First-principles data

Experiment gives unstrained Ti2O3 (R-3c) a volume of 10.53 Å³/atom (diffraction).
Q: What does PET-OMat-S (machine-learned potential) give for corundum-type Ti2O3 (-0.5% uniaxial strain along [11-20])?
A: The volume per atom is 11 Å³ per atom.

Task: estimate the B3LYP result for half-Heusler TiCoSb (F-43m) (at 4 GPa).
Answer: computed bandgap energy 2.0 eV

Q: What does MACE-MPA-0 (machine-learned potential) give for Ba3TaTi2O9 (#123) (+1.5% uniaxial strain along [110])?
A: The volume per atom is 14 Å³ per atom.

Q: What does HSE06@PBE give for Li2AgSb (#63) (+2.4% biaxial strain in the (001) plane, other dimensions held)?
A: The computed lowest direct bandgap is 0.688 eV.

Q: What does PBE0 give for Ag2TaNbO6 (R3)?
A: The computed lowest direct bandgap is 4.232 eV.

Task: estimate the TPSS result for HfSiO4 (#44).
Answer: CBM effective mass 0.66 m_0

Task: estimate the GGA-PBEsol result for LaCuOS (#129) (-1% biaxial strain in the (001) plane).
Answer: εzz (z normal to the (001) plane) 1.101 %

Task: estimate the MACE-MPA-0+D3(BJ) (machine-learned potential) result for K2Hg2PSb (#187).
Answer: formation energy per atom -0.3 eV atom⁻¹

Q: What does GGA-PBEsol give for Mg2HgIn2Si (#6)?
A: The average Si-site bond length (12 nearest neighbors) is 3.215 angstrom.

Task: estimate the PET-OMat-S (machine-learned potential) result for FePtPdNi (#47).
Answer: GH 84.28 GPa and E_VRH 210.8 GPa

Task: estimate the PW91 result for TaVMoSi6 (#3) (at 1.5 GPa).
Answer: computed bandgap energy 0.0 eV

Task: estimate the GGA-PBEsol result for Cu2PtNiAl4 (P4/mmm).
Answer: volume per atom 13 Å³ per atom